Computed values

## ferroelectric LiNbO3 [R3c], at a pressure of 16 GPa
DFT-PBEsol results
atomic volume: 9.4 Å3/atom
experiment: LiNbO3 (R3c) at ambient pressure: volume 10.63 Å³/atom (293 K, diffraction)